Computed values

| Formula | Space group | System | Theory | Volume [Å³/atom] | experiment |
|---|---|---|---|---|---|
| MgWO4 | I41/a, no. 88 | - | DFT (LDA) | 10 | MgWO4 (P2/c): volume = 10.98 Å³/atom (diffraction) |
| Fe2Co3Si | P-3m1, no. 164 | - | DFT (r2SCAN) | 11 | - |
| NaGeSb | P63mc | +1% biaxial strain in the (0001) plane | DFT (PBEsol) | 28 | - |
| Ti2Sn | P63/mmc | - | PET-OMat-S (machine-learned potential) | 18 | volume = 17.81 Å³/atom (diffraction) |
| Ag4TiS4 | I-42m, no. 121 | - | DFT (r2SCAN) | 22 | - |
| IrIn | Pm-3m | - | hybrid DFT (HSE06) | 17 | - |
| InGaAl2Sb2As2 | Cm | - | DFT (r2SCAN) | 22 | - |
| LaCoAl5 | P4/mmm, no. 123 | - | AM05 | 18 | - |
| AlGa3N2As2 | P3m1, no. 156 | - | hybrid DFT (HSE06) | 17 | - |
| B4P2AsSb | Amm2, no. 38 | external pressure of 7.5 GPa | PET-OMat-S (machine-learned potential) | 13 | - |
| NaTi2BiO6 | R3, no. 146 | - | r2SCAN+D3(BJ)-ATM | 12 | - |
| InGa4Bi5 | I-4m2 | - | SevenNet-l3i5 (machine-learned potential) | 35 | - |